First-principles data

## rhombohedral Mo2VTi2 in R-3m, under 2 GPa pressure
r²SCAN results
relative change in volume ΔV/V0: -1.114 %

## cubic RhV4Nb in F-43m, +1.5% [001] uniaxial strain
HSE06 results
calculated E_gap: 0.00 eV

## Cu2CdSnS2Se2 in Pc
r²SCAN results
V/N: 22.8 A^3/atom

## monoclinic GaInBa2O5 in Cm, (001) in-plane biaxial strain of +1%
CAM-B3LYP results
calculated E_gap: 6.45 eV

## triclinic CuLu3O6 in P-1, +3% [010] uniaxial strain
PBEsol results
E(ε) − E(0): 9.428 meV atom⁻¹
stress along the uniaxial loading direction (positive for tension): 8.538 GPa

## BaFeSO6 in P312
r²SCAN results
C44: 42.00 GPa
maximum local spin moment: 1.798 μB
Poisson's ratio (Voigt–Reuss–Hill average): 0.303
vL (polycrystal): 6.558 km/s
vt (polycrystal): 3.485 km/s
Debye temperature ΘD from the average sound velocity: 498.8 K

## cubic Ti2O3 in Ia-3, using the Mn2O3 cell parameters
r²SCAN results
B0: 227 GPa
lab value: unstrained Ti2O3 (R-3c): bulk modulus 206 GPa (powder, synchrotron X-ray diffraction in a diamond anvil cell)

## CoNi7B4 in Amm2, +2% uniaxial strain along [001]
PBEsol+DMFT results
largest paramagnetic-state d-shell local moment at long times: 0.386 μB
largest equal-time local magnetic moment of any d shell: 1.461 μB
quasi-particle mass in units of the bare band mass: 1.482

## monoclinic Ir4BSi in C2/m
MACE-MPA-0 (machine-learned potential) results
V/N: 13.9 A^3/atom

## tetragonal Hf3Te2 in I4/mmm
HSE12 results
calculated E_gap: 0.00 eV

## trigonal Sc6AsN5 in P31m
HSE06 results
V/N: 15.8 A^3/atom

## orthorhombic TaW2TiSi4 in Pmm2
PBEsol+DMFT results
largest paramagnetic-state d-shell local moment at long times: 0.053 μB
largest equal-time local magnetic moment of any d shell: 1.608 μB
quasi-particle mass in units of the bare band mass: 1.027

## trigonal ReHfSnS6 in P3m1
r2SCAN+rVV10 results
formation energy: -0.89 eV per atom

## Ti6In2N in P-3m1
r²SCAN results
formation energy: -0.66 eV per atom

## cubic Al2PtRh in Fm-3m
MACE-MPA-0 (machine-learned potential) results
remark: doubtful: the cell is unstable against strain in DFT
C11: 183.4 GPa
C12: 195.2 GPa
C44: 85.30 GPa

## triclinic C18H16N2O4 in P-1
rVV10 results
V/N: 9.3 A^3/atom
lab value: volume 9.92 Å³/atom (293 K, diffraction)